We ran r2SCAN meta-GGA on BaCaFe2N2 (P-4m2) and found that its modulus of rigidity (G) is 45 GPa and its modulus of elasticity in tension is 116 GPa.

When the (110) surface plane of Ca2InPb (Fm-3m) is calculated with r2SCAN meta-GGA, the surface energy per unit area is 0.57 J/m^2.

When B2BaO7Sb2 (R32) is calculated with DD-r2SCANH with spin-orbit coupling, the calculated band gap is 4.47 eV.

We ran r2SCANh on Ag3CuMg4Sb4 (I-4m2) and found that its net magnetization is 0.00 μB/atom.

We ran Boltzmann equation in the hybrid HSE06 on Cd2PI (P41212) and found that its average phonon linewidth as a percentage of frequency at 300 K from a BTE calculation at the HSE06 level is 33.00 %.

We ran r2SCAN meta-GGA on AgAlIn2Te4 (P3m1) and found that its density ρ is 5.35 g cm⁻³, its formation energy with respect to competing phases is 92 meV per atom, its cohesion energy is 2.91 eV atom⁻¹ and its electronic density of states at the Fermi level N(E_F) is 0.02 per eV per atom.

When the (001) surface plane of MnRuSn (Cmcm) is calculated with r2SCAN meta-GGA, the E_vac − E_F is 3.95 eV.

In experiments on CaGeO3 (P-1), the volume is 14.31 Å³/atom (diffraction). We ran r2SCANh on CaGeO3 wollastonite (P-1) and found that its cell volume per atom is 14.4 Å³/atom.